{"formula": "SbGa5As6", "sg": "P31m", "xc": "GFN1-xTB (tight binding)", "volume [Å³/atom]": 25}
{"formula": "InGa2Sb3", "sg": "I-4m2", "xc": "DFT-PBE", "volume [Å³/atom]": 32}
{"formula": "CaMnO2", "sg": "C2/m", "case": "-2.4% biaxial strain in the (001) plane", "xc": "rigid-ion Morse (force field)", "volume [Å³/atom]": 12}
{"formula": "Cd2MgZnTe4", "sg": "Ama2", "xc": "DFT-PBE", "volume [Å³/atom]": 34}
{"formula": "delafossite CuCrO2", "experimental value": "volume 10.91 Å³/atom (diffraction)", "xc": "DFT-PBEsol", "remark": "not the ground state", "volume [Å³/atom]": 11}
{"formula": "In2AlP3", "sg": "P3m1", "xc": "PBE+D3", "volume [Å³/atom]": 24}
{"formula": "CdZn2O3", "sg": "R3", "case": "at 5 GPa", "xc": "CHGNet 0.3.0 (machine-learned potential)", "volume [Å³/atom]": 13}
{"formula": "SnVN2F2", "sg": "Pm", "xc": "DFT-PBEsol", "volume [Å³/atom]": 12}
{"formula": "Ba2Mn3As2O2", "sg": "I-4m2", "case": "-1% uniaxial strain along [110]", "xc": "MACE-MPA-0 (machine-learned potential)", "volume [Å³/atom]": 21}
{"formula": "Zn2SSe", "sg": "P3m1", "case": "+4.5% uniaxial strain along [11-20]", "xc": "AM05", "volume [Å³/atom]": 21}
{"formula": "Sr5CaSnGeO2", "sg": "Amm2", "xc": "optB88-vdW", "volume [Å³/atom]": 26}
{"formula": "SbAl2PAs2", "sg": "Imm2", "xc": "PET-MAD-S 1.6 (machine-learned potential)", "volume [Å³/atom]": 25}
{"formula": "HfNiSi2", "sg": "Pmn21", "case": "+0.75% uniaxial strain along [100]", "xc": "MACE-MPA-0 (machine-learned potential)", "volume [Å³/atom]": 14}
{"formula": "Al3As2Sb", "sg": "Imm2", "case": "-2% biaxial strain in the (001) plane", "xc": "DFT-PBEsol", "volume [Å³/atom]": 24}
{"formula": "Al4PAsSb2", "sg": "R3m", "xc": "DFT (LDA)", "volume [Å³/atom]": 25}
{"formula": "CdZnSeTe", "sg": "P3m1", "xc": "DFT-PBEsol", "volume [Å³/atom]": 28}
{"formula": "Ga2Al2B3As7", "sg": "I-4m2", "xc": "PET-OMat-S (machine-learned potential)", "volume [Å³/atom]": 19}
{"formula": "AlB2-type CrB2", "sg": "P6/mmm", "case": "at 4 GPa", "experimental value": "CrB2 (P6/mmm) at ambient pressure: volume 7.82 Å³/atom (diffraction)", "xc": "AM05", "remark": "doubtful", "volume [Å³/atom]": 7}
{"formula": "SrRuO3", "sg": "Imma", "case": "+1.5% biaxial strain in the (001) plane", "experimental value": "unstrained SrRuO3 (Pnma): volume 12.08 Å³/atom (diffraction)", "xc": "PET-OMat-S (machine-learned potential)", "volume [Å³/atom]": 13}
{"formula": "SnWO5", "sg": "I4mm", "xc": "MACE-MPA-0 (machine-learned potential)", "volume [Å³/atom]": 19}
{"formula": "Na3Cr2Co2O8", "sg": "Pmmn", "xc": "PBE+U", "volume [Å³/atom]": 11}
{"formula": "Cu2HgTiTe4", "sg": "I-42m", "xc": "AM05", "volume [Å³/atom]": 29}
{"formula": "WMoS2Te2", "sg": "P3m1", "case": "+1.5% biaxial strain in the (0001) plane", "xc": "PBE+D3(BJ)", "volume [Å³/atom]": 21}
{"formula": "PbClI", "sg": "F-43m", "xc": "MACE-MPA-0 (machine-learned potential)", "volume [Å³/atom]": 36}
{"formula": "ordered ZnCl1.5Br0.5", "sg": "P-6m2", "xc": "PBEsol+D3(BJ)", "volume [Å³/atom]": 25}
{"formula": "spinel CdGa2O4", "sg": "Fd-3m", "xc": "GFN1-xTB (tight binding)", "volume [Å³/atom]": 12}
{"formula": "CsSnI2Br perovskite", "sg": "P4/mmm", "case": "+1.5% uniaxial strain along [100]", "xc": "DFT-PBEsol", "volume [Å³/atom]": 44}
{"formula": "Mg3Cd4HgSe8", "sg": "Pm", "xc": "MACE-MPA-0 (machine-learned potential)", "volume [Å³/atom]": 29}
{"formula": "InTe", "sg": "R3m", "experimental value": "InTe (Fm-3m): volume 29.22 Å³/atom (diffraction)", "xc": "r2SCAN+D3(BJ)", "volume [Å³/atom]": 36}
{"formula": "Sc2TiO5", "sg": "Cmc21", "xc": "DFT-PBE", "volume [Å³/atom]": 13}
{"formula": "2H-CuScO2", "sg": "P63/mmc", "experimental value": "volume 12.79 Å³/atom (250 K, diffraction)", "xc": "rigid-ion Morse (force field)", "volume [Å³/atom]": 13}
{"formula": "ordered Ga0.875Al0.125P", "sg": "P-4m2", "case": "-2.4% biaxial strain in the (001) plane", "xc": "DFT-PBEsol", "volume [Å³/atom]": 20}